{"formula": "GdCo2Sn4", "sg": "Pnma", "xc": "PBE+U", "highest spin magnetic moment among all atomic sites [μ_B]": 6.920}
{"formula": "Ga3PAs2", "sg": "Imm2", "case": "sheared by +2.25% between the [010] and [100] axes", "xc": "HSE06@PBE", "computed E_g^dir [eV]": 1.663}
{"formula": "Mo7CrN8", "sg": "Pmm2", "xc": "r2SCAN", "density of states within about 0.4 eV of the Fermi energy [states/eV per atom]": 0.439}
{"formula": "WC-type NbN", "case": "uniaxial strain ∥ [0001]: -1%", "xc": "MACE-MPA-0 (machine-learned potential)", "average volume per atom [A^3/atom]": 10.9, "observed": "unstrained NbN (P-6m2): volume 10.44 Å³/atom (diffraction)"}
{"formula": "ordered Mg0.75Zn0.25O", "sg": "P4/mmm", "case": "-4.5% strain along [001], no Poisson relaxation", "xc": "revPBE+D3(BJ)", "computed E_g^dir [eV]": 4.152}
{"formula": "Fe2SSe", "sg": "P-6m2", "xc": "PBEsol", "average volume per atom [A^3/atom]": 12.7}
{"formula": "NaLi2Bi3S6", "sg": "C2/m", "xc": "PBEsol", "computed E_g^dir [eV]": 1.364}
{"formula": "ZrMoN2", "sg": "P-6m2", "case": "+2% biaxial strain in the (10-10) plane, other dimensions held", "xc": "PBEsol", "remark": "doubtful", "average band velocity magnitude at E_F [10⁵ m/s]": 2.464}
{"formula": "Fe3AlH", "sg": "Pm-3m", "xc": "MACE-MPA-0 (machine-learned potential)", "average volume per atom [A^3/atom]": 9.8}
{"formula": "ordered In0.5Ga0.5S", "sg": "P-6m2", "case": "biaxially strained by +4.5% in the (0001) plane", "xc": "PBE+D3(BJ)", "elastic strain energy [meV/atom]": 28.38, "mean in-plane normal stress in the tension-positive convention [GPa]": 4.030}
{"formula": "CoAg3", "sg": "Pmm2", "xc": "PET-OMat-S (machine-learned potential)", "bulk modulus B_0 [GPa]": 101}
{"formula": "Ag5InSnSb", "sg": "Pmm2", "case": "+3% biaxial strain in the (001) plane, other dimensions held", "xc": "SCAN", "density of states within about 0.2 eV of the Fermi energy [states/eV per atom]": 0.279}
{"formula": "KCoF3", "sg": "P4/mmm", "case": "uniaxial strain ∥ [110]: -0.8%", "xc": "MACE-MPA-0 (machine-learned potential)", "average volume per atom [A^3/atom]": 14.2, "observed": "unstrained KCoF3 (Pm-3m): volume 13.49 Å³/atom (diffraction)"}
{"formula": "Sr2HfTiO6", "sg": "Amm2", "case": "Amm2 symmetry before relaxation", "xc": "r2SCAN", "remark": "doubtful", "m_h* (harmonic average over directions) [mₑ]": 1.367}
{"formula": "Sn4Ge3", "sg": "C2/m", "xc": "PBE", "density of states within about 0.2 eV of the Fermi energy [states/eV per atom]": 0.479}
{"formula": "ordered In0.5Ga1.5O3", "sg": "Pc", "xc": "SevenNet-0+D3(BJ) (machine-learned potential)", "average volume per atom [A^3/atom]": 10.3}
{"formula": "CoPt7Ni6", "sg": "C2/m", "case": "+1.5% strain along [001], no Poisson relaxation", "xc": "LDA", "magnetic moment per atom [μ_B/atom]": 0.50}
{"formula": "VC2", "sg": "P6/mmm", "case": "lattice fixed to that of VB2", "xc": "vdW-DF-cx", "remark": "doubtful", "average band velocity magnitude at E_F [10⁵ m/s]": 5.388}
{"formula": "monoclinic ZrO2", "sg": "P21/c", "case": "biaxially strained by -1.5% in the (010) plane", "xc": "PET-OMat-S (machine-learned potential)", "elastic strain energy [meV/atom]": 3.598, "mean in-plane normal stress in the tension-positive convention [GPa]": -2.994}
{"formula": "ordered GaP0.5Sb0.5", "sg": "R-3m", "xc": "BLYP", "formation energy from the elements [eV per atom]": 0.07}
{"formula": "La2S2Te", "sg": "I4/mmm", "case": "at 6 GPa", "xc": "PBEsol", "remark": "doubtful", "mean high-frequency relative permittivity": 10.94, "long-wavelength index of refraction (isotropic average)": 3.307}
{"formula": "PbBi2SnO6", "sg": "P4/mmm", "case": "external pressure of 1.5 GPa", "xc": "CHGNet 0.3.0 (machine-learned potential)", "average volume per atom [A^3/atom]": 16.3}
{"formula": "wurtzite GaP", "case": "+2.4% strain along [11-20], no Poisson relaxation", "xc": "GW (G0W0 from PBEsol)", "computed E_g^dir [eV]": 1.712, "observed": "GaP (P63mc): band gap 2.19 eV (nanostructure, film, 10 K, photoluminescence excitation)"}
{"formula": "CdZnTe2", "sg": "P3m1", "xc": "bond-order (force field)", "min. optical phonon freq. at Γ (imag. as negative) [cm⁻¹]": 62.21}
{"formula": "InGaY2N4", "sg": "P-42m", "xc": "SevenNet-0+D3(BJ) (machine-learned potential)", "average volume per atom [A^3/atom]": 15.9}
{"formula": "Nb2Zr2N3", "sg": "I4/mmm", "case": "uniaxial strain ∥ [110]: +2.4%", "xc": "LDA (VWN)", "density of states within about 0.2 eV of the Fermi energy [states/eV per atom]": 0.475}
{"formula": "wurtzite AlSb", "case": "biaxially strained by -2.4% in the (0001) plane", "xc": "PBE", "elastic strain energy [meV/atom]": 13.05, "mean in-plane normal stress in the tension-positive convention [GPa]": -2.953}
{"formula": "CuMnSb", "sg": "I-4m2", "case": "biaxially strained by +1.5% in the (110) plane", "xc": "PBEsol", "magnetic moment per atom [μ_B/atom]": 0.00}
{"formula": "MoSeTe", "sg": "P-6m2", "case": "-2% biaxial strain in the (0001) plane", "xc": "rev-vdW-DF2", "remark": "doubtful", "elastic strain energy [meV/atom]": 10.96}
{"formula": "In4GaAlSb6", "sg": "P3m1", "xc": "PBEsol", "average volume per atom [A^3/atom]": 32.7}
{"formula": "β-Sn3N4", "xc": "PBEsol", "remark": "without LO-TO splitting", "highest-frequency Γ mode without LO–TO splitting [cm⁻¹]": 761}
{"formula": "La2FeAlO6", "sg": "P4/mmm", "xc": "PBEsol", "unit cell dimension a [angstrom]": 3.773, "c [angstrom]": 7.614, "ρ_calc [g/cm³]": 6.995, "average distance from each atom to its closest neighbor [angstrom]": 2.041}